Computed values

At the revPBE+D3(BJ) level, a sheet of InSbSTe2 shows a calculated band gap of 0.27 eV. According to DFT (PBEsol), CoFe4Mn3 in C2/m, monoclinic (uniaxial strain ε = +2% along [100]) (remark: doubtful) has a calculated band gap of 0.00 eV. At the DFT (PBEsol) level, ordered Ge1.5Si1.5N4 in P-6, hexagonal ((0001)-plane biaxial strain: +1.6%, cell clamped out of plane) shows a calculated band gap of 2.79 eV. According to PBE0, Al3PAs2 in P3m1, trigonal (ε_biax = +1% in the (0001) plane) has a calculated band gap of 2.85 eV. According to DFT (PBE), Cd2SbI in R-3m, rhombohedral (in the Cd2AsI lattice) has a calculated band gap of 0.00 eV. At the r2SCAN meta-GGA level, ordered Cd0.5Zn0.5O in R3m, rhombohedral (uniaxial strain ε = +1% along [0001]) shows a calculated band gap of 0.31 eV. According to GW (G0W0@PBE), ordered AlP0.5Sb0.5 in P3m1, trigonal (uniaxial strain ε = -0.5% along [11-20]) has a calculated band gap of 1.05 eV. According to DFT (PBE), WPI in P-6m2, hexagonal (pressure: 2 GPa) has a calculated band gap of 0.00 eV. According to DFT (PBE), InSbNP in P3m1, trigonal (ε_biax = +2% in the (0001) plane) (remark: doubtful: the gap is so narrow that the bands may be crossed or inverted) has a calculated band gap of 0.13 eV. At the HSE06@PBE level, NaAsSeTe in P3m1 shows a calculated band gap of 0.86 eV. At the revTPSS level, BiNaF2Cl2 in P4mm, tetragonal shows a calculated band gap of 2.89 eV. At the DFT-LDA level, Al2GaP3 in Cc, monoclinic (ε_biax = +3.6% in the (010) plane) shows a calculated band gap of 1.29 eV. At the DFT-LDA level, Al5Ti3 in P4/mmm, tetragonal shows a calculated band gap of 0.00 eV. At the PBE0@PBE level, Ga7InTe3Se5 in P3m1, trigonal shows a calculated band gap of 1.45 eV. According to PBEsol0, CdAg2GeSe4 in Aem2, orthorhombic has a calculated band gap of 1.40 eV. According to HSE06@PBE, ordered Ge0.5Si0.5O2 in Cmmm, orthorhombic (uniaxial strain ε = -2% along [001]) has a calculated band gap of 5.12 eV. At the PW91 level, ordered In0.75Al0.25As in P3m1, trigonal (remark: doubtful: the gap is so narrow that the bands may be crossed or inverted) shows a calculated band gap of 0.06 eV. According to r2SCAN+D4, Bi3SbSe3Te3 in R3m, rhombohedral (shear strain of +4.5% between the [11-20] and [1-100] directions) has a calculated band gap of 0.48 eV. According to DFT (PBEsol), Rb2Se3 in Cmc2_1, orthorhombic (uniaxial strain ε = -2.25% along [010]) has a calculated band gap of 0.60 eV. At the DFT (PBEsol) level, Sn2CaBaO6 in P4/mmm, tetragonal (in the BaPbSn2O6 lattice) shows a calculated band gap of 0.50 eV. Experiment gives unstrained GaN (P63mc) a band gap of 3.36 eV (bulk). According to DFT (PBE), rock-salt GaN in Fm-3m, cubic (uniaxial strain ε = +1.6% along [111]) has a calculated band gap of 0.28 eV. According to DFT (PBEsol), B3NP2 in Imm2, orthorhombic ((100)-plane biaxial strain: +3%, cell clamped out of plane) has a calculated band gap of 0.50 eV. According to DFT (PBEsol), Li4TeSeO8 in Amm2 (+3% biaxial strain in the (001) plane, other dimensions held) has a calculated band gap of 2.44 eV. In the lab, BaTiO3 (P4mm) shows a band gap of 3.3 eV (perovskite, approximate). According to GW (G0W0@PBE), tetragonal BaTiO3 in P4mm has a calculated band gap of 3.32 eV. According to DFT-LDA, Si2GeO6 in C222, orthorhombic (ε_biax = -2% in the (001) plane) has a calculated band gap of 4.55 eV. At the DFT (PBE) level, ordered Sc0.5In0.5N in R-3m, rhombohedral (ε_biax = -1% in the (0001) plane) shows a calculated band gap of 1.80 eV. According to revPBE, AlGaIn2N4 in I-4, tetragonal (shear strain of +4.5% between the [100] and [001] directions) has a calculated band gap of 0.90 eV. Experiment gives SiO2 (hexagonal, P3121) a band gap of 8.9 eV (direct). At the DFT (PBEsol) level, SiO2 in I-4m2, tetragonal shows a calculated band gap of 5.76 eV. At the DFT (PBE) level, Hg5Zn3S7Se in P3m1 shows a calculated band gap of 0.00 eV. Measurements on ScYO3 (phase not stated) find a band gap of 5.8 eV (film, co-sputtered on Ge). At the optB88-vdW level, ScYO3 in R-3c, rhombohedral shows a calculated band gap of 3.81 eV. According to PBE0@PBE, ZnCa2F6 in Immm, orthorhombic has a calculated band gap of 8.41 eV. In the lab, InAs0.50Sb0.50 (alloy, zinc blende, F-43m) shows a band gap of 0.11 eV (film, 5 K, magneto-infrared transmission). At the DFT (PBEsol) level, CuPt-ordered In2AsSb in R3m shows a calculated band gap of 0.00 eV.